Calculated properties

Formula & Symmetry & Case & Theory & Remark & Result & measured \\
\hline
wurtzite GaN & P63mc & +0.75% biaxial strain in the (0001) plane & r²SCAN+D3(BJ)-ATM & - & harmonic average of the effective mass of holes over crystal directions 0.434 m₀; strain energy E_s 1.780 meV atom⁻¹; half-trace of the in-plane stress tensor (compression negative) 3.318 GPa & unstrained GaN (wurtzite, P63mc): hole mass 0.8 m_e \\
spinel CdCr2S4 & Fd-3m & - & r2SCAN & - & harmonic average of the effective mass of holes over crystal directions 4.415 m₀; highest spin moment of any atom 2.806 μ_B & ordered moment 3 μB (normal cubic spinel, single crystal, for Cr, 2 K, SQUID magnetometry) \\
hafnium(IV) silicate & P-6m2, no. 187 & - & r2SCAN & doubtful & harmonic average of the effective mass of holes over crystal directions 2.129 m₀ & - \\
K2BaGeO4 & I-4 & at 12 GPa & PBEsol & - & harmonic average of the effective mass of holes over crystal directions 1.695 m₀ & - \\
ordered Zr0.25Hf0.75O2 & P-4m2, no. 115 & - & optB88-vdW & doubtful & harmonic average of the effective mass of holes over crystal directions 2.148 m₀ & - \\
Na2CaH2Cl2 & P4/mmm & - & PBE+D4 & - & harmonic average of the effective mass of holes over crystal directions 1.208 m₀ & - \\
Sn2Ge2SeS2Te & Pm & - & rev-vdW-DF2 & - & harmonic average of the effective mass of holes over crystal directions 0.426 m₀ & - \\
WMo3S8 & P-6m2 & +1% biaxial strain in the (0001) plane & optB88-vdW & - & harmonic average of the effective mass of holes over crystal directions 0.682 m₀ & - \\